DFT results

1. rhombohedral Al2Ga2B3P7 [R3m]: MACE-MPA-0 (machine-learned potential) volume 16.6 Å³/atom
2. trigonal PtCo3Fe2 [P-3m1], -2.4% uniaxial strain along [0001]: PET-OMat-S (machine-learned potential) volume 12.0 Å³/atom
3. 6R-TaSe2 [R3m], -1% biaxial strain in the (0001) plane: HSEsol calculated band gap 0.00 eV; vs expt.: unstrained TaSe2 (P63/mmc): band gap = 0 eV (a metal, no gap)
4. orthorhombic Cu4Ni3Ru [Cmm2]: BEEF-vdW (remark: doubtful) volume 12.1 Å³/atom
5. trigonal In3BAs2Sb2 [P3m1]: HSE06 (remark: doubtful: it includes the strain energy of another functional's geometry) energy of formation 0.17 eV/atom
6. perovskite NiLaO3 [R-3c], -1.5% biaxial strain in the (0001) plane: HSE06 volume 10.8 Å³/atom; vs expt.: unstrained NiLaO3 (R-3c): volume = 11.30 Å³/atom (diffraction)
7. LaCuGa3 [I4mm], +1% uniaxial strain along [110]: PBEsol density of states within about 0.2 eV of the Fermi level 0.315 states/eV per atom, energy relative to the unstrained cell 0.494 meV/atom
8. orthorhombic Ni2Au4VTa [C222]: PBEsol energy of formation -0.03 eV/atom
9. BaVI4 [P2/m], spins parallel: HSE06+D3(BJ) largest spin moment on one atom 2.689 μB
10. cubic ReMoTa2 [Fm-3m]: r2SCAN (remark: doubtful) Poisson's ratio (Hill average) 0.305, longitudinal speed of sound in a polycrystal 5.175 km/s
11. rhombohedral potassium metaniobate [R3m], +2.25% shear strain between [11-20] and [1-100]: PET-OMAD-S (machine-learned potential) energy relative to the unstrained cell 1.312 meV/atom, shear stress 1.475 GPa
12. tetragonal CuRh4Sc5 [P4/mmm], +3% shear strain between [100] and [001]: optPBE-vdW density of states within about 0.2 eV of the Fermi level 0.455 states/eV per atom, energy relative to the unstrained cell 2.400 meV/atom, shear stress 1.536 GPa
13. Ag2NiGeSe4 [I-4], spins alternating (110) planes: HISS (remark: doubtful) net moment 0.00 μB/atom
14. MnFeGe [Pmmn], at 8 GPa: PBEsol density of states within about 0.2 eV of the Fermi level 0.626 states/eV per atom, spin polarisation near the Fermi level -30.35 %, largest spin moment on one atom 2.577 μB
15. TiV3In2C2 [P3m1]: SevenNet-0 (machine-learned potential) shear modulus (Hill average) 47.61 GPa, Young's modulus (Hill average) 128.5 GPa, elastic constant C11 203.6 GPa, elastic constant C12 111.8 GPa, elastic constant C13 107.0 GPa, elastic constant C33 221.1 GPa
16. trigonal Eu2H3Cl [P-3m1], +0.8% biaxial strain in the (0001) plane: LDA+U net moment 2.33 μB/atom
17. tetragonal Ga7N5P2 [I-4m2], +2% uniaxial strain along [001]: GFN1-xTB (tight binding) volume 15.7 Å³/atom
18. rhombohedral InLaS2 [R-3m]: B1WC volume 27.8 Å³/atom
19. Zr3NbAl2C2 [P-3m1], P-3m1 order with 17% unlike pairs: MACE-MPA-0 (machine-learned potential) transverse speed of sound in a polycrystal 3.836 km/s, elastic Debye temperature 497.2 K
20. Ti6O [P-31c], +1% biaxial strain in the (0001) plane: PBEsol volume 15.0 Å³/atom; vs expt.: unstrained Ti6O (P-31c): volume = 15.49 Å³/atom (diffraction)
21. rhombohedral SnCN2 [R-3m]: r2SCAN volume 16.2 Å³/atom
22. orthorhombic Mn2CaO3 [Cmmm]: r²SCAN+rVV10 (remark: doubtful: it includes the strain energy of another functional's geometry) energy of formation -2.25 eV/atom
23. cubic SnCuAu2 [Fm-3m]: r2SCAN density of states within about 0.2 eV of the Fermi level 0.257 states/eV per atom, mean Fermi velocity 9.742 10⁵ m/s
24. triclinic Ag2B2S3Se [P1], P1 order with 40% unlike pairs: r2SCAN volume 16.8 Å³/atom